DFT results

Calculations on Bi replacing W in ordered W0.5Mo0.5Te2 in #11 (site fraction 1/4) with rVV10 yield an electronic density of states near the Fermi level (within about 0.4 eV) of 0.450 states/eV per atom.

Calculations on Ge4TeS3 in R3m with MACE-MPA-0 (machine-learned potential) yield an incompressibility of 16 GPa.

Calculations on a (11-20)-oriented SnGeSSe surface in #160 (slab thickness = 4.0 Å) with PBEsol yield a surface formation energy of 0.2 J/m².

With PBE, we obtain for a (110)-oriented Au4Cr surface in #87 (slab thickness = 13.9 Å) a surface formation energy of 1.0 J/m².

With PBEsol, we obtain for a (100)-oriented HInO2 surface in #31 (slab thickness = 9.9 Å) a theoretical Eg (direct) of 1.704 eV. Experimentally, HInO2 (Pmn21) has an optical gap of 3.7 eV (at an unstated temperature, by diffuse reflectance, on a powder).

With PBE+D3(BJ), we obtain for a sheet of WMoS4 in C2/m (2 layers) a conduction band minimum below the vacuum level of 4.1 eV.

With PBE0@PBE, we obtain for Bi replacing Zr in ZrGe2SiO8 in #12 (site fraction 1/4) a theoretical gap between the highest occupied and lowest unoccupied levels of 1.733 eV, a total magnetization of the cell of 0.998 μB and a maximum atom-resolved spin moment of 0.228 μB.

With LDA (VWN), we obtain for Nb4C3N in #187 an electronic density of states near the Fermi level (within about 0.4 eV) of 0.643 states/eV per atom.